Task: estimate the GW (G₀W₀@PBE) result for KO3Br (R3m) (-3% biaxial strain in (0001), no Poisson relaxation).
Answer: theoretical smallest direct gap 6.342 eV

Task: estimate the HSE06@PBE result for H2CdSnO4 (Pm).
Answer: theoretical smallest direct gap 2.733 eV

Q: What does DFT (PBEsol) give for PbHgZnS3 (P3m1)?
A: The theoretical smallest direct gap is 0.707 eV.

Task: estimate the DFT (r2SCAN) result for cubic Rb3Bi (Fm-3m) (-0.8% uniaxial strain along [110]).
Answer: theoretical smallest direct gap 0.676 eV

Q: What does DFT (PBEsol) give for wurtzite SiGe (under biaxial strain of +1.2% in the (11-20) plane)?
A: The theoretical smallest direct gap is 0.334 eV.

Q: What does PBE0 give for ScAl2N3 (P3m1) (+2% biaxial strain in the (0001) plane, other dimensions held)?
A: The theoretical smallest direct gap is 4.996 eV.

Task: estimate the GW (G₀W₀@PBE) result for SiSe2 (Ibam).
Answer: theoretical smallest direct gap 3.147 eV

Task: estimate the hybrid DFT (HSE06) result for La2SbF2Cl (P4mm).
Answer: theoretical smallest direct gap 0.690 eV

Q: What does HSE06@PBE give for PtP2SnSe6 (C2) (uniaxial [001] strain of +1%)?
A: The theoretical smallest direct gap is 1.336 eV.

Task: estimate the DFT (PBE) result for GeS (R3m) (under biaxial strain of -1.5% in the (0001) plane).
Answer: theoretical smallest direct gap 0.509 eV
When unstrained GeS (Pnma) is measured, the smallest direct gap is 1.6 eV (single crystal, room-temperature absorption).

Task: estimate the DFT (PBEsol) result for SnHfSiO6 (P1).
Answer: theoretical smallest direct gap 3.337 eV

Q: What does PBE0@PBE give for a sheet of PbZnSe2 (+1.5% biaxial strain in its plane)?
A: The theoretical smallest direct gap is 2.381 eV.

Q: What does DFT (PBE) give for Ba2TiSnO6 (P4/mmm) (under biaxial strain of -0.75% in the (001) plane)?
A: The theoretical smallest direct gap is 2.655 eV.

Q: What does HSE03 give for ScAl3O6 (R3) (uniaxial [0001] strain of +1.2%)?
A: The theoretical smallest direct gap is 7.085 eV.

Task: estimate the HSE03 result for a sheet of Mg2SnBr6.
Answer: theoretical smallest direct gap 3.829 eV

Task: estimate the DFT (r2SCAN) result for Ge2Bi2Te5 (Cm).
Answer: theoretical smallest direct gap 0.435 eV

Q: What does DFT (PBEsol) give for Al2AsSb (R3m)?
A: The theoretical smallest direct gap is 0.312 eV.

Task: estimate the DFT-LDA result for CaCdZnS3 (P3m1).
Answer: theoretical smallest direct gap 1.282 eV

Task: estimate the DFT (PBEsol) result for In3GaO6 (R3) (under biaxial strain of +0.8% in the (10-10) plane).
Answer: theoretical smallest direct gap 1.333 eV

Task: estimate the PBE0 result for In2TeS (Fmmm) (ε = +1.6% along [001], all other strain components zero).
Answer: theoretical smallest direct gap 1.005 eV

Q: What does DFT (PBEsol) give for Sc4InN5 (R-3m)?
A: The theoretical smallest direct gap is 1.358 eV.

Task: estimate the GFN1-xTB (tight binding) result for W4S3Se4Te (Cm) (ε = +1.6% along [010], all other strain components zero).
Answer: theoretical smallest direct gap 1.534 eV

Task: estimate the DFT (PBE) result for beta-Mg2Si.
Answer: theoretical smallest direct gap 1.861 eV
When Mg2Si (Fm-3m) is measured, the smallest direct gap is 2.17 eV.

Q: What does DFT (r2SCAN) give for PbSn2C3 (P3m1) (remark: doubtful: the gap is so narrow that the bands may be crossed or inverted)?
A: The theoretical smallest direct gap is 0.107 eV.